Computed values

We ran DFT (PBEsol) on PtCo5Al6 [Cmmm] (under 2 GPa) and found that its volume is 12 Å³ per atom.
We ran DFT (PBEsol) on HfTi2N3 [P2_1/m] and found that its volume is 10 Å³ per atom.
When NbZr2Se3Te2S [Cm] is calculated with rev-vdW-DF2, the volume is 25 Å³ per atom.
We ran r2SCAN meta-GGA on RbReF6 [R-3m] and found that its volume is 16 Å³ per atom.
When CdHfO3 [R3] (88% unlike-species pairs, R3 ordering) is calculated with HSE06 hybrid DFT, the volume is 13 Å³ per atom.
We ran SevenNet-l3i5 (machine-learned potential) on YRu [Pm-3m] (-1.5% uniaxial deformation along [111]) and found that its volume is 20 Å³ per atom.
When Mn8Ge [I4/mmm] is calculated with HSEsol, the volume is 10 Å³ per atom.
When Ba2Pt2Pd2Sb3 [I-4m2] is calculated with DFT (PBEsol), the volume is 25 Å³ per atom.
When hexagonal WSi2 [P6222] (-0.8% uniaxial strain along [1-100]) is calculated with DFT (PBEsol), the volume is 13 Å³ per atom. Experiment gives unstrained WSi2 (I4/mmm) a volume of 13.48 Å³/atom (diffraction).
We ran r2SCAN meta-GGA on Ti3NbC2N2 [R-3m] and found that its volume is 10 Å³ per atom.
When FeCo7 [P-6m2] is calculated with SevenNet-l3i5 (machine-learned potential), the volume is 11 Å³ per atom.
When pyrite-type PtBi2 [Pa-3] is calculated with r2SCAN meta-GGA, the volume is 26 Å³ per atom. Measurements on it find a volume of 25.09 Å³/atom (diffraction).
When KCdBiBr6 [P312] is calculated with DFT-LDA, the volume is 33 Å³ per atom.
When TaCrIr6 [P4/mmm] is calculated with r2SCAN meta-GGA, the volume is 14 Å³ per atom.
We ran r2SCAN meta-GGA on CaWMnP2 [I-4m2] (+2% uniaxial deformation along [100]) (remark: doubtful) and found that its volume is 18 Å³ per atom.
We ran DFT (PBEsol) on GaAl3AsSb3 [P3m1] (+2% biaxial strain in the (10-10) plane) and found that its volume is 28 Å³ per atom.
We ran PET-OMat-S (machine-learned potential) on NbMoSi [Pnma] and found that its volume is 16 Å³ per atom.
We ran MACE-MPA-0 (machine-learned potential) on RuNi2Si4 [R-3m] and found that its volume is 14 Å³ per atom.
We ran PET-OMat-S (machine-learned potential) on FeTa2Ga2 [P4/mbm] and found that its volume is 15 Å³ per atom.
When PdAg3 [P6_3/mmc] is calculated with EAM (force field), the volume is 16 Å³ per atom.
When Sr2PdLiAs2 [P-6m2] (+0.5% uniaxial strain along [010]) is calculated with DFT (PBEsol), the volume is 23 Å³ per atom.
We ran PET-OMat-S (machine-learned potential) on MnFe4Co15 [P4/mmm] and found that its volume is 11 Å³ per atom.
We ran PET-OMat-S (machine-learned potential) on Sn7S5Se2 [R-3m] and found that its volume is 26 Å³ per atom.
When C12H12N2Te2 [P-1] (under 1 GPa) is calculated with PET-OMAD-S+D3(BJ) (machine-learned potential), the volume is 10 Å³ per atom. As measured, C12H12N2Te2 (P-1) at ambient pressure has a volume of 11.63 Å³/atom (93 K, diffraction).
When SrAg2SnS3Se [P1] is calculated with HSE06 hybrid DFT, the volume is 25 Å³ per atom.
We ran MACE-MPA-0 (machine-learned potential) on B19 VPt and found that its volume is 14 Å³ per atom. In experiments on VPt (P4/mmm), the volume is 14.08 Å³/atom (diffraction).
We ran SevenNet-0+D3(BJ) (machine-learned potential) on BaSrZr2O6 [Amm2] and found that its volume is 15 Å³ per atom.
We ran r2SCAN meta-GGA on Sr2IrZn [P21/m] and found that its volume is 28 Å³ per atom.
We ran MACE-MPA-0 (machine-learned potential) on CaCuO2 [Cmmm] (-1.5% biaxial strain in the (010) plane) and found that its volume is 12 Å³ per atom.
When RhCo2Fe9 [P4/mmm] is calculated with DFT (PBEsol), the volume is 10 Å³ per atom.
When Ga3As2Sb [Immm] is calculated with r2SCAN meta-GGA, the volume is 21 Å³ per atom.
When Sr2Pt6Si [C2/m] is calculated with HSE06 hybrid DFT, the volume is 19 Å³ per atom.